When F11 Fe1 Na1 Zr2 (C2/m) is calculated with r2SCAN+U, the mass density is 3.60 g/cc and the formation energy ΔE_cp relative to the most competing phases is 3 meV atom⁻¹. When NaMnO2 (sodium manganese(III) oxide) (I4_1/amd) is calculated with DFT (r2SCAN), the site magnetic moment (max.) is 3.25 μ_B, the magnetization is 0.00 T and the energy of the lowest non-ferromagnetic order relative to the ferromagnetic state is -71 meV per magnetic atom. In the lab, NaMnO2 (C2/m) shows an ordered moment of 2.92 μB (for Mn). We ran DFT (r2SCAN) on Cs2AgBiBr6 (CABB) (Fm-3m) and found that its theoretical minimum direct band gap is 2.70 eV. As measured, Cs2AgBiBr6 (Fm-3m) has a smallest direct gap of 2.5 eV (film, optical absorption). We ran HSE06 with spin-orbit coupling on sphalerite zinc telluride and found that its HSE06+SOC band gap is 2.03 eV, its split-off energy Δ_0 at the valence-band maximum in HSE06 is 0.985 eV, its HSE06 spin-splitting energy ΔE at the VBM is 0.000 meV, its CB-edge spin splitting Δ_c from HSE06 is 0.000 meV, its HSE06 conduction-band-edge Rashba constant is 0.00 eV Å and its valley splitting energy at the top of the valence band with the HSE06 hybrid functional is 0.000 meV. When ZnTe (F-43m) is measured, the band gap is 2.26 eV. When Hf3Pt2Ge3 (Cmcm) is calculated with DFT (r2SCAN), the magnetic moment is 0.0 μB per atom. We ran G0W0 from r2SCAN (with r2SCAN's spin-orbit coupling added) on PbIBr (lead bromoiodide) (Pnma) and found that its theoretical G0W0+SOC direct band gap is 3.30 eV and its theoretical difference between the direct and fundamental band gaps (G0W0+SOC) is 0.13 eV. When Ca2InF7 (Aem2) is calculated with PBEsol, harmonic, the lowest zone-centre optic phonon wavenumber calculated with PBEsol (negative when imaginary) is 53 cm^-1, the GGA-PBEsol frequency of the top Gamma-point phonon excluding the LO shift is 501 cm^-1, the min ω_ph(q) over cell-doubling q (PBEsol, < 0 if imaginary) is 10 cm^-1, the most negative phonon frequency (PBEsol, 0 if no imaginary modes) is 0 cm^-1, the maximum phonon frequency (PBEsol) is 522 cm^-1 and the average phonon wavenumber in GGA-PBEsol is 253 cm^-1. When K2TcCl6 (potassium hexachlorotechnetate(IV)) (Fm-3m) is calculated with HSE06+D3, the magnetic moment is 0.0 μB per atom.